MACE-MPA-0 (machine-learned potential) gives hafnium tantalum carbide (HfTa₂C₃) in I4/mmm a polycrystalline shear modulus in the Voigt-Reuss-Hill approximation of 231.0 GPa, a modulus of elasticity (Hill average) of 566.0 GPa, a single-crystal elastic constant C11 of 645.6 GPa, a single-crystal elastic constant C12 of 230.8 GPa, a single-crystal elastic constant C13 of 155.7 GPa and a single-crystal elastic constant C33 of 714.0 GPa.
MACE-MPA-0 (machine-learned potential) gives FeSi-type RuSi in P213 a polycrystalline shear modulus in the Voigt-Reuss-Hill approximation of 115.6 GPa, a modulus of elasticity (Hill average) of 289.5 GPa, a single-crystal elastic constant C11 of 300.0 GPa, a single-crystal elastic constant C12 of 142.3 GPa and a single-crystal elastic constant C44 of 149.4 GPa.
MACE-MPA-0 (machine-learned potential) gives Cd3 S2 Se1 in P3̄m1 a polycrystalline shear modulus in the Voigt-Reuss-Hill approximation of 28.50 GPa, a modulus of elasticity (Hill average) of 74.67 GPa, a single-crystal elastic constant C11 of 101.8 GPa, a single-crystal elastic constant C12 of 46.28 GPa, a single-crystal elastic constant C13 of 47.63 GPa and a single-crystal elastic constant C33 of 103.1 GPa.
PET-OMat-S+D3(BJ) (machine-learned potential) predicts that Cd5 S3 Se1 Te1 in Imm2 has a polycrystalline shear modulus in the Voigt-Reuss-Hill approximation of 14.67 GPa, a modulus of elasticity (Hill average) of 40.27 GPa, a Poisson's ratio (Voigt–Reuss–Hill average) of 0.372, a polycrystalline P-wave velocity of 3.723 km s⁻¹, a shear sound speed (polycrystalline) of 1.680 km s⁻¹ and an elastic-constant Debye temperature TD of 186.6 K.
r²SCAN gives zinc-blende InP in F-43m a polycrystalline shear modulus in the Voigt-Reuss-Hill approximation of 34.85 GPa, a modulus of elasticity (Hill average) of 89.10 GPa and an energy difference ΔE with respect to the wurtzite phase of -5.17 meV atom⁻¹. Measurements on InP (F-43m) find a shear modulus of 34 GPa and a Young's modulus of 92 GPa (zincblende, single crystal, 300 K, any direction within (111) plane, derived from measured elastic constants, ultrasound velocity).
PET-OMat-S (machine-learned potential) gives ZrNbC in P2/m a polycrystalline shear modulus in the Voigt-Reuss-Hill approximation of 84.06 GPa and a modulus of elasticity (Hill average) of 214.4 GPa.
PET-OMAD-S (machine-learned potential) predicts that Cd1 Pb1 S1 Se1 in R3m has a polycrystalline shear modulus in the Voigt-Reuss-Hill approximation of 24.56 GPa, a modulus of elasticity (Hill average) of 65.16 GPa, a single-crystal elastic constant C11 of 92.23 GPa, a single-crystal elastic constant C12 of 47.82 GPa, a single-crystal elastic constant C13 of 47.98 GPa and a single-crystal elastic constant C33 of 91.30 GPa.
MACE-MPA-0 (machine-learned potential) gives tantalum niobium nitride (Ta₅NbN₃) in Cm a polycrystalline shear modulus in the Voigt-Reuss-Hill approximation of 104.2 GPa, a modulus of elasticity (Hill average) of 279.9 GPa, a Poisson's ratio (Voigt–Reuss–Hill average) of 0.344, a polycrystalline P-wave velocity of 5.570 km s⁻¹, a shear sound speed (polycrystalline) of 2.718 km s⁻¹ and an elastic-constant Debye temperature TD of 380.8 K.
MACE-MPA-0 (machine-learned potential) gives Br1 Cs2 I1 in P4/mmm a polycrystalline shear modulus in the Voigt-Reuss-Hill approximation of 5.39 GPa, a modulus of elasticity (Hill average) of 13.90 GPa, a single-crystal elastic constant C11 of 22.58 GPa, a single-crystal elastic constant C12 of 4.65 GPa, a single-crystal elastic constant C13 of 5.10 GPa and a single-crystal elastic constant C33 of 24.31 GPa.
SevenNet-0 (machine-learned potential) gives As2 Cl12 Cs4 Ni1 in R3̄m a polycrystalline shear modulus in the Voigt-Reuss-Hill approximation of 4.03 GPa, a modulus of elasticity (Hill average) of 10.63 GPa, a single-crystal elastic constant C11 of 18.89 GPa, a single-crystal elastic constant C12 of 7.58 GPa, a single-crystal elastic constant C13 of 4.86 GPa and a single-crystal elastic constant C33 of 16.92 GPa.
SevenNet-0 (machine-learned potential) gives niobium sulfide (Nb₂S₅) in I4/mmm a polycrystalline shear modulus in the Voigt-Reuss-Hill approximation of 20.24 GPa, a modulus of elasticity (Hill average) of 55.20 GPa, a single-crystal elastic constant C11 of 118.9 GPa, a single-crystal elastic constant C12 of 81.06 GPa, a single-crystal elastic constant C13 of 52.18 GPa and a single-crystal elastic constant C33 of 62.46 GPa.
PET-MAD-S 1.6 (machine-learned potential) gives Ge1 Si5 in P3m1 a polycrystalline shear modulus in the Voigt-Reuss-Hill approximation of 53.30 GPa, a modulus of elasticity (Hill average) of 132.1 GPa, a single-crystal elastic constant C11 of 163.9 GPa, a single-crystal elastic constant C12 of 50.16 GPa, a single-crystal elastic constant C13 of 40.14 GPa and a single-crystal elastic constant C33 of 172.6 GPa.
SevenNet-0 (machine-learned potential) gives Ag₂CuSn intermetallic in Pm a polycrystalline shear modulus in the Voigt-Reuss-Hill approximation of 12.79 GPa, a modulus of elasticity (Hill average) of 36.50 GPa, a Poisson's ratio (Voigt–Reuss–Hill average) of 0.427, a polycrystalline P-wave velocity of 3.293 km s⁻¹, a shear sound speed (polycrystalline) of 1.175 km s⁻¹ and an elastic-constant Debye temperature TD of 152.1 K.
PBEsol gives perovskite KMgF₃ a polycrystalline shear modulus in the Voigt-Reuss-Hill approximation of 45.73 GPa, a modulus of elasticity (Hill average) of 113.0 GPa, a single-crystal elastic constant C11 of 135.1 GPa, a single-crystal elastic constant C12 of 39.40 GPa and a single-crystal elastic constant C44 of 44.39 GPa. In the lab, it shows a shear modulus of 48.75 GPa (cubic perovskite, 293 K, Hill average of single-crystal elastic constants, ultrasonic pulse), a C11 of 138.5 GPa (298 K, ultrasonic pulse superposition), a C12 of 44.1 GPa (298 K, ultrasonic pulse superposition) and a C44 of 50 GPa (298 K, ultrasonic pulse superposition).
MACE-MPA-0 (machine-learned potential) gives lead zirconium niobium oxide (Pb₂ZrNbO₆) in P4mm a polycrystalline shear modulus in the Voigt-Reuss-Hill approximation of 35.08 GPa, a modulus of elasticity (Hill average) of 95.74 GPa, a single-crystal elastic constant C11 of 197.7 GPa, a single-crystal elastic constant C12 of 74.82 GPa, a single-crystal elastic constant C13 of 86.61 GPa and a single-crystal elastic constant C33 of 168.8 GPa.
MACE-MPA-0 (machine-learned potential) predicts that tungsten rhenium oxide (WReO₆) in Pmma has a polycrystalline shear modulus in the Voigt-Reuss-Hill approximation of 114.0 GPa and a modulus of elasticity (Hill average) of 290.0 GPa.
PBEsol predicts that cubic AlP has a polycrystalline shear modulus in the Voigt-Reuss-Hill approximation of 45.75 GPa, a modulus of elasticity (Hill average) of 116.8 GPa, a single-crystal elastic constant C11 of 128.0 GPa, a single-crystal elastic constant C12 of 66.38 GPa and a single-crystal elastic constant C44 of 59.66 GPa.
PBE+D3(BJ) predicts that Bi1 Sb1 Te2 in P3m1 (remark: doubtful) has a polycrystalline shear modulus in the Voigt-Reuss-Hill approximation of 26.60 GPa, a modulus of elasticity (Hill average) of 66.00 GPa, a single-crystal elastic constant C11 of 81.73 GPa, a single-crystal elastic constant C12 of 19.92 GPa, a single-crystal elastic constant C13 of 30.81 GPa and a single-crystal elastic constant C33 of 57.32 GPa.
SevenNet-0 (machine-learned potential) gives lead calcium niobium oxide (PbCaNb₂O₆) in P4/mmm a polycrystalline shear modulus in the Voigt-Reuss-Hill approximation of 53.39 GPa, a modulus of elasticity (Hill average) of 144.6 GPa, a single-crystal elastic constant C11 of 305.7 GPa, a single-crystal elastic constant C12 of 96.47 GPa, a single-crystal elastic constant C13 of 92.67 GPa and a single-crystal elastic constant C33 of 313.4 GPa.
EAM (force field) predicts that FeCoNi intermetallic in Pmm2 has a polycrystalline shear modulus in the Voigt-Reuss-Hill approximation of 55.70 GPa and a modulus of elasticity (Hill average) of 149.1 GPa. Experimentally, FeCoNi (alloy, Fm-3m) has a shear modulus of 65 GPa (isotropic average from single-crystal sound velocities). Experimentally, FeCoNi (Fm-3m) has a Young's modulus of 162 GPa (polycrystal).
PET-MAD-S 1.6 (machine-learned potential) gives cesium titanium fluoride (Cs₂TiF₆) in P3̄m1 a polycrystalline shear modulus in the Voigt-Reuss-Hill approximation of 12.89 GPa, a modulus of elasticity (Hill average) of 33.46 GPa, a single-crystal elastic constant C11 of 52.06 GPa, a single-crystal elastic constant C12 of 23.40 GPa, a single-crystal elastic constant C13 of 18.01 GPa and a single-crystal elastic constant C33 of 33.35 GPa.
RPBE predicts that Hg2 S3 Se1 Zn2 in P3m1 (remark: doubtful) has a polycrystalline shear modulus in the Voigt-Reuss-Hill approximation of 15.00 GPa, a modulus of elasticity (Hill average) of 40.92 GPa, a single-crystal elastic constant C11 of 65.81 GPa, a single-crystal elastic constant C12 of 42.10 GPa, a single-crystal elastic constant C13 of 36.75 GPa and a single-crystal elastic constant C33 of 93.20 GPa.
MACE-MPA-0 (machine-learned potential) predicts that PdNi3Si8 in Cmmm has a polycrystalline shear modulus in the Voigt-Reuss-Hill approximation of 32.48 GPa, a modulus of elasticity (Hill average) of 90.80 GPa, a Poisson's ratio (Voigt–Reuss–Hill average) of 0.398, a polycrystalline P-wave velocity of 6.236 km s⁻¹, a shear sound speed (polycrystalline) of 2.570 km s⁻¹ and an elastic-constant Debye temperature TD of 357.0 K.
MACE-MPA-0 (machine-learned potential) predicts that MgLa2GeO6 in P4/mmm has a polycrystalline shear modulus in the Voigt-Reuss-Hill approximation of 94.70 GPa, a modulus of elasticity (Hill average) of 238.9 GPa, a single-crystal elastic constant C11 of 298.1 GPa, a single-crystal elastic constant C12 of 90.29 GPa, a single-crystal elastic constant C13 of 103.4 GPa and a single-crystal elastic constant C33 of 314.0 GPa.
MACE-MPA-0 (machine-learned potential) predicts that lead bismuth tantalum oxide (Pb₂BiTaO₆) in Pmna has a polycrystalline shear modulus in the Voigt-Reuss-Hill approximation of 41.02 GPa, a modulus of elasticity (Hill average) of 109.0 GPa, a Poisson's ratio (Voigt–Reuss–Hill average) of 0.328, a polycrystalline P-wave velocity of 4.108 km s⁻¹, a shear sound speed (polycrystalline) of 2.078 km s⁻¹ and an elastic-constant Debye temperature TD of 276.8 K.
SevenNet-l3i5 (machine-learned potential) gives Cd2Hg2S3Se in Cm a polycrystalline shear modulus in the Voigt-Reuss-Hill approximation of 14.33 GPa, a modulus of elasticity (Hill average) of 39.26 GPa, a Poisson's ratio (Voigt–Reuss–Hill average) of 0.369, a polycrystalline P-wave velocity of 3.388 km s⁻¹, a shear sound speed (polycrystalline) of 1.542 km s⁻¹ and an elastic-constant Debye temperature TD of 171.3 K.
PET-OMat-S+D3(BJ) (machine-learned potential) gives Cd4 S1 Se1 Te2 in Pm a polycrystalline shear modulus in the Voigt-Reuss-Hill approximation of 11.97 GPa, a modulus of elasticity (Hill average) of 33.02 GPa, a Poisson's ratio (Voigt–Reuss–Hill average) of 0.379, a polycrystalline P-wave velocity of 3.337 km s⁻¹, a shear sound speed (polycrystalline) of 1.473 km s⁻¹ and an elastic-constant Debye temperature TD of 158.1 K.
PET-OMat-S (machine-learned potential) predicts that KSrAu2Al2 in Cm has a polycrystalline shear modulus in the Voigt-Reuss-Hill approximation of 18.59 GPa and a modulus of elasticity (Hill average) of 48.08 GPa.
SevenNet-l3i5 (machine-learned potential) gives CsCl-type MgPd a polycrystalline shear modulus in the Voigt-Reuss-Hill approximation of 12.24 GPa, a modulus of elasticity (Hill average) of 35.25 GPa, a single-crystal elastic constant C11 of 98.56 GPa, a single-crystal elastic constant C12 of 96.83 GPa, a single-crystal elastic constant C44 of 36.76 GPa and a Poisson's ratio (Voigt–Reuss–Hill average) of 0.440.
MACE-MPA-0 (machine-learned potential) predicts that HgB2ZrO6 in R-3 has a polycrystalline shear modulus in the Voigt-Reuss-Hill approximation of 27.19 GPa, a modulus of elasticity (Hill average) of 75.42 GPa, a single-crystal elastic constant C11 of 214.4 GPa, a single-crystal elastic constant C12 of 104.2 GPa, a single-crystal elastic constant C13 of 75.46 GPa and a single-crystal elastic constant C33 of 120.5 GPa.
SevenNet-0 (machine-learned potential) gives C2 Si1 Ti1 in P4̄m2 a polycrystalline shear modulus in the Voigt-Reuss-Hill approximation of 61.45 GPa, a modulus of elasticity (Hill average) of 166.4 GPa, a single-crystal elastic constant C11 of 320.4 GPa, a single-crystal elastic constant C12 of 119.6 GPa, a single-crystal elastic constant C13 of 160.2 GPa and a single-crystal elastic constant C33 of 212.4 GPa.
MACE-MPA-0 (machine-learned potential) gives NbIrCo₂ intermetallic in P4/mmm a polycrystalline shear modulus in the Voigt-Reuss-Hill approximation of 125.6 GPa, a modulus of elasticity (Hill average) of 327.8 GPa, a single-crystal elastic constant C11 of 434.7 GPa, a single-crystal elastic constant C12 of 225.8 GPa, a single-crystal elastic constant C13 of 217.0 GPa and a single-crystal elastic constant C33 of 347.9 GPa.